a learned potential, quasi-harmonic to first order, on a structure that the potential relaxed and DFT didn't predicts that MgZnMo$_3$N$_5$ (magnesium zinc molybdenum nitride) [P3m1] has a direction-averaged linear CTE at 300 K (MLIP) of 6.2 ppm/°C, an average coefficient of linear thermal expansion between 300 and 1000 K from a machine-learned interatomic potential of 7.7 ppm/°C, an average Grüneisen parameter at 300 K from a machine-learning potential of 1.69, a constant-volume temperature derivative of pressure at 300 K from a machine-learned force field of 5.18 MPa/K, a MLIP-predicted coefficient of thermal expansion α$_a$ at 300 K of 5.8 ppm/°C and a coefficient of thermal expansion in the b direction at 300 K calculated with a machine learning interatomic potential of 5.8 ppm/°C.

r2SCAN+rVV10 predicts that NaMo$_2$Te$_4$F [P6$_3$/mmc] has a mass per unit volume of 6.41 g/cm³ and an E$_{coh}$ per atom of 3.89 eV atom⁻¹.

r2SCAN+rVV10, from the optical spectrum predicts that ThSiS [I4/mmm] has a free-carrier plasma frequency ω$_p$ of 3.42 eV.

HSE06 gives tin monoxide [P2$_1$3] a cell volume per atom of 18.2 Å3/atom. As measured, SnO (P4/nmm) has a volume of 17.48 Å³/atom (diffraction).

r2SCAN+rVV10 gives strontium peroxide [Pnma] a mass per unit volume of 4.46 g/cm³ and an E$_{coh}$ per atom of 4.69 eV atom⁻¹. Experimentally, SrO2 (tetragonal, I4/mmm) has a density of 4.7 g/cm³.

PBEsol gives TiMoP [P-62m] a thermal pressure coefficient at 300 K (PBEsol) of 4.64 MPa/K.

r2SCAN, from the Fermi surface predicts that Li3Cu4CoO8 [C2/m] has a direction-averaged plasma frequency of 2.25 eV.

r2SCAN gives Li$_2$B$_2$S$_5$ [Cmcm] a calculated electronic band gap of 2.78 eV.